formula	space group	case	method	remark	result	experimental value
MgN2Zn2	P-3m1	-	DFT (LDA)	-	calculated minimum direct band gap 0.356 eV	-
Cu3AsS4	P-43m	+2% uniaxial strain along [110], other dimensions held	HISS	doubtful	calculated minimum direct band gap 1.419 eV	unstrained Cu3AsS4 (Pmn21): smallest direct gap = 1.44 eV (optical and photocurrent spectra)
Ga6InP7	R3m	-	DFT-r2SCAN	-	calculated minimum direct band gap 1.540 eV	-
Mg2ZnO3	P4/nmm	-	AM05	-	calculated minimum direct band gap 3.237 eV	-
CaO2	Immm	-	DFT-HSE06	-	calculated minimum direct band gap 4.753 eV	-
tetragonal scheelite BiO4V	-	uniaxially strained by +1% along [001]	DFT-HSE06	-	calculated minimum direct band gap 3.391 eV	-
AgCl6Ta	R-3	(0001)-plane biaxial strain: +1.5%, cell clamped out of plane	DFT-PBEsol	-	calculated minimum direct band gap 1.895 eV	-
S4VY	P-1	under 2 GPa pressure	DD-RSH-CAM	-	calculated minimum direct band gap 2.720 eV	-
Cd3MgSeTe3	P3m1	uniaxially strained by +1.5% along [11-20]	HSEsol	-	calculated minimum direct band gap 1.322 eV; E_strain 0.918 meV per atom; stress along the uniaxial loading direction (positive for tension) 0.605 GPa	-
AgLiTe	Cmme	-	DFT-HSE06	-	calculated minimum direct band gap 3.128 eV	-
Mg2CdHgTe4	I-4	-	GLLB-SC	-	calculated minimum direct band gap 2.187 eV	-
Ag2F6RbRh	R-3	(11-20)-plane biaxial strain: +1.6%, cell clamped out of plane	r2SCANh	-	calculated minimum direct band gap 3.391 eV	-
monoclinic CdH2O2	-	(001) biaxial strain, ε = +2%	GW (G0W0 from PBEsol)	-	calculated minimum direct band gap 3.435 eV	-
AgRhS2	R-3m	-	DFT-r2SCAN	-	calculated minimum direct band gap 1.190 eV	-
HgMg3O4	C2/m	-	mBJ	-	calculated minimum direct band gap 2.530 eV	-
Al2In2P3Sb	R3m	(11-20) biaxial strain, ε = +2%	DFT-PBEsol	doubtful: the gap is so narrow that the bands may be crossed or inverted	calculated minimum direct band gap 0.066 eV	-